First-principles data

Q: What does HSE06 give for Pt3CaB in P4mm?
A: The calculated electronic band gap is 0.00 eV.

Task: estimate the r²SCAN result for Al2ZnW in I-4m2 (15 GPa).
Answer: calculated electronic band gap 0.00 eV

Task: estimate the OFR2 result for Al6PAs5 in C222 (+1.5% biaxial strain in the (001) plane, other dimensions held).
Answer: calculated electronic band gap 1.52 eV

Task: estimate the HSE06 result for MnAl12 in Im-3.
Answer: calculated electronic band gap 0.00 eV

Task: estimate the DD-RSH-CAM result for TiAg2BeSe4 in I-42m.
Answer: calculated electronic band gap 1.96 eV

Task: estimate the PBE0 result for ordered Hf0.5Zr0.5O2 in Cmmm (+1% biaxial strain parallel to (100)).
Answer: calculated electronic band gap 5.99 eV

Task: estimate the rev-vdW-DF2 result for CuBa in R-3m.
Answer: calculated electronic band gap 0.00 eV

Q: What does AM05 give for Mg2ScPd3 in P4/mmm (+1.5% uniaxial strain along [110])?
A: The calculated electronic band gap is 0.00 eV.

Task: estimate the PBEsol result for PdYLiSi in F-43m.
Answer: calculated electronic band gap 0.60 eV

Q: What does rev-vdW-DF2 give for MoPt2-type Pt2W (4 GPa)?
A: The calculated electronic band gap is 0.00 eV.

Q: What does TASK give for ordered Ba0.5Sr0.5Al2S2Se2 in C222 (2 GPa)?
A: The calculated electronic band gap is 5.14 eV.

Task: estimate the r²SCAN result for ordered Ba0.5Sr0.5O2 in Amm2.
Answer: calculated electronic band gap 2.82 eV

Task: estimate the PBEsol+D3(BJ) result for MgZnO2 in P3m1 (4 + 4 superlattice).
Answer: calculated electronic band gap 1.48 eV
Measurements on MgZnO2 (alloy, P63mc) find a band gap of 4.5 eV (film).

Task: estimate the PBEsol result for anti-ThCr2Si2-type BiGd2O2 (-0.5% [001] uniaxial strain).
Answer: calculated electronic band gap 0.00 eV

Task: estimate the WC result for Ag2PdI6 in P-31m.
Answer: calculated electronic band gap 0.00 eV

Task: estimate the DD-r2SCANH result for β′-molybdenum trioxide (+1% biaxial strain parallel to (001)).
Answer: calculated electronic band gap 2.79 eV
Experiment gives unstrained MoO3 (orthorhombic alpha-MoO3, Pnma) a band gap of 3.2 eV.

Task: estimate the HSE06 result for Mg2LaHg2 in Fmmm.
Answer: calculated electronic band gap 0.00 eV

Q: What does HSE06 give for Ga2BP3 in Cmc2_1 (-0.75% [010] uniaxial strain)?
A: The calculated electronic band gap is 1.86 eV.

Task: estimate the LC-ωPBE result for ScTl2InCl6 in R3.
Answer: calculated electronic band gap 8.50 eV

Q: What does HSE12 give for AlIrV6 in Pm-3?
A: The calculated electronic band gap is 0.00 eV.

Q: What does HISS+SOC give for ordered CdSiP0.5As1.5 in C2?
A: The calculated electronic band gap is 1.99 eV.

Q: What does sX-LDA give for ordered In0.75Ga0.25As0.75Sb0.25 in Pmm2?
A: The calculated electronic band gap is 0.00 eV.

Task: estimate the r2SCAN-L result for WRu2Ni in P4/mmm (+1% uniaxial strain along [001]).
Answer: calculated electronic band gap 0.00 eV

Task: estimate the HSE06 result for AlTaCd2B8 in P6/mmm.
Answer: calculated electronic band gap 0.00 eV

Q: What does HSE12 give for Sc3As2S in P-3m1?
A: The calculated electronic band gap is 0.00 eV.

Q: What does r2SCAN+rVV10 give for Pd2Au3Ni3 in C222?
A: The calculated electronic band gap is 0.00 eV.

Q: What does v2-sregTM give for PbHfO3 in R3m?
A: The calculated electronic band gap is 3.11 eV.
In experiments on PbHfO3 (perovskite, Pbam), the band gap is 3.4 eV (optical measurement).

Task: estimate the r²SCAN result for CsCl-type LaCd in Pm-3m.
Answer: calculated electronic band gap 0.00 eV

Q: What does HSE06 give for silicon carbide in Imm2?
A: The calculated electronic band gap is 0.45 eV.
In the lab, SiC (6H, P63mc) shows a band gap of 3.02 eV.

Task: estimate the rev-vdW-DF2 result for SO2 in Aea2 (at 3 GPa).
Answer: calculated electronic band gap 2.06 eV

Task: estimate the HSE06 result for Zr2Pt2GaSb in I-42d.
Answer: calculated electronic band gap 1.41 eV

Task: estimate the HISS result for CdHgS2 in I-42d.
Answer: calculated electronic band gap 1.68 eV